{"compound": "NdAsTe", "space_group": "Pnma", "method": "HSE06 hybrid DFT", "remark": "4f levels left out", "calculated band gap Eg [eV]": 0.5}
{"compound": "CoPd2Te2", "space_group": "Ibam", "system": "(100) surface, slab: large", "method": "RPBE", "S adsorption energy (RPBE) [eV]": -2.298}
{"compound": "CClF₃", "space_group": "Cmc2₁", "method": "HSE06 hybrid DFT", "calculated band gap Eg [eV]": 8.4}
{"compound": "Ag16Sn7WTe16Se8", "space_group": "Pm", "method": "r²SCAN+rVV10", "crystal density [g/cm^3]": 6.11, "E_hull (compound itself excluded from the hull) [meV atom⁻¹]": 105, "cohesive energy per atom [eV atom⁻¹]": 3.14}
{"compound": "A-type Dy₂O₃", "method": "r2SCAN meta-GGA", "mean atomic volume [Å³ per atom]": 13, "experiment": "Dy2O3 (Ia-3): volume 15.01 Å³/atom (diffraction)"}
{"compound": "HfNi₁₆Si₁₅O₄₈", "space_group": "P1", "method": "r²SCAN+U", "ΔHf [eV atom⁻¹]": -2.4}
{"compound": "U-Rh-Sn compound URh₂Sn", "space_group": "Pnma", "method": "r2SCAN meta-GGA", "surface energy of the most stable facet and termination [J/m²]": 1.08}
{"compound": "La₃BeScS₇ (lanthanum beryllium scandium sulfide)", "space_group": "P6₃", "system": "(112̄0) facet", "method": "r2SCAN meta-GGA", "surface energy σ [J/m²]": 0.8}
{"compound": "Y₂Mo₂C₃ (yttrium molybdenum carbide)", "space_group": "C2/m", "method": "r2SCAN meta-GGA", "elongation of the Wulff shape": 1.2, "degree of flatness of the equilibrium particle shape": 1, "fraction of the Wulff shape covered by the predominant {hkl} family [%]": 54, "weighted surface energy γ̄ (Wulff shape) [J/m²]": 1.793, "ΔEf (5 nm particle) [eV atom⁻¹]": -0.218, "ECS sphericity": 0.87}
{"compound": "Mg3BeTe4", "space_group": "P-43m", "method": "HSE06 hybrid DFT", "calculated smallest valence-to-conduction band separation at the same k-point [eV]": 3.24, "calculated band gap with SOC [eV]": 2.95}
{"compound": "BiTiO3Br", "space_group": "Pnma", "method": "HSE06 hybrid DFT", "calculated smallest valence-to-conduction band separation at the same k-point [eV]": 4.21, "crystal density [g/cm^3]": 5.74, "E_hull (compound itself excluded from the hull) [meV atom⁻¹]": 67}
{"compound": "La2Ni2Ir", "space_group": "Immm", "system": "(001) surface, no spin", "method": "r²SCAN+rVV10", "E_vac − EF [eV]": 2.3}